Simulation summary

Within r2SCAN, the (110) surface plane of TaCu₃ [Fm3̄m] is found to have a surface energy of 2.24 J/m2.
Th₂Rh₃Sn₅ [Cmc2₁] was studied in r2SCAN, where its volume equals 22.0 Å³/atom.
Within r2SCAN+DMFT at 600 K with a fixed double counting, Nb3AlC2 [P63/mmc] is found to have a magnetic ions' share of the states at the poorer edge of the gap by DMFT, taken as 0 if there is no gap or a wide band sets it of 0.00 %.
Within the RPA on the volume (on r2SCAN's orbitals), Rb₄H₄Te₂O₁₀·10H₂O [P1̄] is found to have a volume by the RPA of 10.64 Å³ per atom.
The (111) surface of ZrPtSn [F-43m] was studied in r2SCAN, where its surface energy equals 1.71 J/m2.
Within r2SCAN+rVV10, Na3InF6 [P21/c] is found to have a bulk modulus of 51 GPa.
Within AFQMC on the volume (with the RPA's size correction), MgBe₂Se₃ [Cc] is found to have a bulk modulus by AFQMC of 70.1 GPa, a volume by AFQMC of 19.65 Å³ per atom and a correction by AFQMC to the volume of -1.4 %.
Within HSE06, InAlO₃ [R3c] is found to have a theoretical least direct gap of 4.12 eV.
Within r2SCAN, YIn₃S₆ [R3] is found to have a density of 4.49 g/cm³, an energy above competing phases of 47 meV/atom and a cohesive energy of 4.03 eV/atom. Experimentally, YIn3S6 (orthorhombic, Pbam) has a density of 4.38 g/cm³ (directly measured density).
Within r2SCAN+U, Mo₂O₅ [I4̄] is found to have a density of 4.78 g/cm³.
Within r2SCAN, Ba3Nb4O12 [Im-3m] is found to have a shear modulus of 115 GPa and a Young's modulus of 287 GPa.
Within r2SCAN, Zn₂OS [I4̄2d] is found to have a formation energy of -1.24 eV/atom.
Within r2SCAN, MnCo₄Ga₅ [P4/mmm] is found to have a density of 8.79 g/cm³, an energy above competing phases of 33 meV/atom, a cohesive energy of 3.81 eV/atom and a states at Fermi level of 0.36 per eV per atom.
Within r2SCAN, Y4Mg3Tl [R-3m] is found to have a bulk modulus of 49 GPa.
zinc-blende HgSe [F-43m] was studied in r2SCAN+rVV10, where its density equals 8.00 g/cm³, its energy above competing phases equals 24 meV/atom, its cohesive energy equals 1.95 eV/atom and its states at Fermi level equals 0.01 per eV per atom. Experiment gives it a density of 8.24 g/cm³ (zincblende, calculated from unit cell) and a cohesive energy of 344 kJ/mol (heats of formation).
Ti₃NbC₄ [Cmmm] was studied in the RPA on the bulk modulus (on r2SCAN's orbitals), where its bulk modulus by the RPA equals 273 GPa.
Within r2SCAN, Rb2Mg3H8 [R-3m] is found to have a theoretical band gap of 3.69 eV.
Within r2SCAN+rVV10, Rh₄Zn₃As [P4/mmm] is found to have a volume of 13.3 Å³/atom.
Mn₃Pd₁₂Cd [P4/mmm] was studied in PBEsol+DMFT at 600 K with a fixed double counting, paramagnetic, where its paramagnet's gap by DMFT equals 0.0 eV, its largest instantaneous local moment along one axis by DMFT equals 4.20 μB and its lasting local moment by DMFT equals 4.12 μB.
double perovskite Sr₂InOsO₆ was studied in HSE06, where its formation energy equals -2.03 eV/atom.
The (111) surface of pyrochlore Y2Ti2O7 [Fd-3m] was studied in r2SCAN, where its surface energy equals 1.26 J/m2.
Within r2SCAN, the (310) surface plane of Zr₅BN₄ [I4/m] is found to have a work function of 2.66 eV.
Within r2SCAN, ZnInAlS₄ [I4̄] is found to have a theoretical band gap of 2.69 eV.
Within r2SCAN, the (111) surface plane of In₄GeS₄ [Pa3̄] is found to have an ionization potential of 5.65 eV.
HfNbInC [P63mc] was studied in r2SCAN, where its volume equals 16.6 Å³/atom.
Within r2SCAN, MoIrSi [Pnma] is found to have a magnetic moment of 0.00 μB/atom.
Within r2SCAN+DMFT at 600 K with a fixed double counting, TaMn₂B₄ [Immm] is found to have a magnetic ions' share of the states at the poorer edge of the gap by DMFT, taken as 0 if there is no gap or a wide band sets it of 0.00 % and a mean lasting moment of the Mn atoms by DMFT of 1.52 μB.
AgHg₂GaS₄ [I4̄2m] was studied in HSE06, where its theoretical least direct gap equals 1.19 eV and its theoretical band gap with spin-orbit coupling equals 1.18 eV.
Ga4SnO7 [Pmn21] was studied in G0W0@HSE06, where its least direct gap by G0W0 from HSE06 equals 5.70 eV and its excess of the least direct gap over the band gap by G0W0 from HSE06 equals 0.39 eV.
CaSiO₃-walstromite was studied in r2SCAN+rVV10, where its theoretical band gap equals 5.52 eV.
CrB2 [R-3m] was studied in r2SCAN, where its bulk modulus equals 281 GPa. In experiments on CrB2 (P6/mmm), the bulk modulus is 230 GPa (powder, high-pressure X-ray diffraction).
Within PBEsol+DMFT at 600 K with a fixed double counting, paramagnetic, Hf₂Co [I4/mcm] is found to have a paramagnet's gap by DMFT of 0.0 eV, a mass enhancement by DMFT of 1.11, an electronic heat capacity coefficient γ by DMFT, per formula unit of 8.6 mJ/(mol K²), a largest instantaneous local moment along one axis by DMFT of 1.43 μB and a paramagnet's largest lasting local moment along one axis by DMFT of 0.15 μB. In experiments on Hf2Co (E9_3, Fd-3m), the band gap is 0 eV (a metal, no gap).